DFT results

Task: estimate the PBE+D3(BJ) result for HfSSe (No. 164).
Answer: calculated direct band gap 0.970 eV

Task: estimate the r²SCAN result for an atomically thin sheet of Ge2BiSb3Te8 (biaxial in-plane strain ε = +2.25%).
Answer: E(ε) − E(0) 7.445 meV/atom and average in-plane stress (tensile positive) 2.356 N/m

Task: estimate the GGA-PBEsol result for half-Heusler MnPtSn (No. 216) (at 3 GPa).
Answer: magnetization M 1.14 μ_B/atom
Experiment gives MnPtSn (F-43m) at ambient pressure a saturation moment per atom of 1.17 μB (ground state).

Task: estimate the optB86b-vdW result for chalcopyrite silver indium sulfide (biaxial ε∥ = -3%, (110) plane).
Answer: calculated band-gap energy 0.39 eV
Experiment gives unstrained AgInS2 (chalcopyrite, I-42d) a band gap of 1.9 eV.

Task: estimate the MACE-MPA-0 (machine-learned potential) result for an atomically thin sheet of In2GaSe3 (uniaxial strain of +1% parallel to the shortest primitive vector).
Answer: E(ε) − E(0) 0.544 meV/atom and uniaxial membrane stress (negative in compression) 0.498 N/m

Q: What does GGA-PBEsol give for lithium fluoride (LiF) (No. 225) (remark: without LO-TO splitting)?
A: The top zone-centre optical mode is 315 1/cm.
When LiF (Fm-3m) is measured, the highest zone-centre phonon is 305.2 cm⁻¹.

Q: What does GGA-PBE give for Mg3Zn4S2Se5 (No. 160)?
A: The direction-averaged hole mass mh (harmonic mean) is 0.395 m_0.

Task: estimate the r²SCAN result for CsCl-type ruthenium monosilicide (ε_[110] = -3%, uniaxial).
Answer: D(E) averaged from about 0.2 eV below to about 0.2 eV above EF 0.094 states/eV per atom, E(ε) − E(0) 9.161 meV/atom and uniaxial stress (tension positive) -8.756 GPa

Q: What does TPSS give for Hf3VN4 (No. 44)?
A: The calculated band-gap energy is 0.00 eV.

Task: estimate the PBE0 result for beta-quartz silica.
Answer: calculated direct band gap 8.365 eV
When SiO2 (P42/mnm) is measured, the optical gap is 8.75 eV (single crystal, 290 K, optical absorption threshold).

Task: estimate the GGA-PBE result for SrCaTi2O6 (I-42m) (-3% biaxial strain in the (001) plane) (remark: doubtful).
Answer: conduction-band effective mass 0.94 m_0

Q: What does GGA-PBE give for BaCaYBiO6 (F-43m)?
A: The D_calc is 6.008 g cm⁻³, the ⟨dNN⟩ is 2.292 angstrom, the cell parameter a is 8.580 angstrom and the Bi-site bond length averaged over the 6 nearest neighbours is 2.094 angstrom.

Task: estimate the GGA-PBEsol result for LaYO3 (P3m1) (at 10 GPa) (remark: doubtful).
Answer: direction-averaged hole mass mh (harmonic mean) 2.259 m_0

Task: estimate the PET-OMAD-S (machine-learned potential) result for Sr3ZrSn2O9 (No. 65).
Answer: V/N 13.6 Å^3/atom

Q: What does DFT-LDA give for indium arsenide (InAs) (No. 63) (remark: doubtful: it includes the strain energy of another functional's geometry)?
A: The energy per atom referenced to the P4/mmm structure is -196.3 meV/atom.

Q: What does PBE+D3(BJ) give for Sb2Se2Te (No. 160) (+2% (0001) biaxial strain, out-of-plane dimension fixed) (remark: doubtful: the gap is so narrow that the bands may be inverted)?
A: The direction-averaged hole mass mh (harmonic mean) is 0.166 m_0.